Simulation summary

With rev-vdW-DF2, we obtain for Pt substituting for Cu (6-fold site) in LuCu5 (F-43m) (1 in 20) a density of states within about 0.4 eV of the Fermi level of 0.451 states/eV per atom. Calculations on substitutional Sc on the Mo site (Sc_Mo) in MoTaTe4 (P-6m2) (1 in 4) with LDA (remark: doubtful: the cells may differ in a second way, such as a distortion that only some of them made, so their differences needn't come from the stated change) yield a density of states within about 0.4 eV of the Fermi level of 0.727 states/eV per atom. With WC, we obtain for Sb substituting for Ge (site 2 of 2) in Pt2Ge (P31m) (1 in 9) a density of states within about 0.4 eV of the Fermi level of 0.197 states/eV per atom. Calculations on Cl substituting for S (site 3 of 4) in VW2NbS8 (Pmm2) (1 in 16) with PBE+D3(BJ) yield a density of states within about 0.4 eV of the Fermi level of 0.379 states/eV per atom and a spin polarisation near the Fermi level of -6.34 %. Calculations on tantalum carbide (Immm) with PBEsol yield a density of states within about 0.4 eV of the Fermi level of 0.311 states/eV per atom, a Drude plasma energy (mean over directions) of 8.316 eV and a resistivity times mean free path, ρλ (mean over directions) of 6.913 10⁻¹⁶ Ω m². In experiments on TaC (Fm-3m), the plasma energy is 7.9 eV (fit to optical phase data). With PBE, we obtain for Mn3Ge (P63/mmc) a density of states within about 0.4 eV of the Fermi level of 1.047 states/eV per atom, a spin polarisation near the Fermi level of 23.22 % and a largest spin moment on one atom of 1.613 μB. As measured, it has an ordered moment of 2.4 μB (D0_19, for Mn, 77 K, composition Mn3.4Ge). Calculations on ZnAl2 (P-3m1) with PBEsol yield a density of states within about 0.4 eV of the Fermi level of 0.380 states/eV per atom. With LDA, we obtain for substitutional Ag on the Ti site (Ag_Ti) (site 3 of 3) in Ti3Ta3Al2C4 (P3m1) (16.7% Ag) a density of states within about 0.4 eV of the Fermi level of 0.350 states/eV per atom.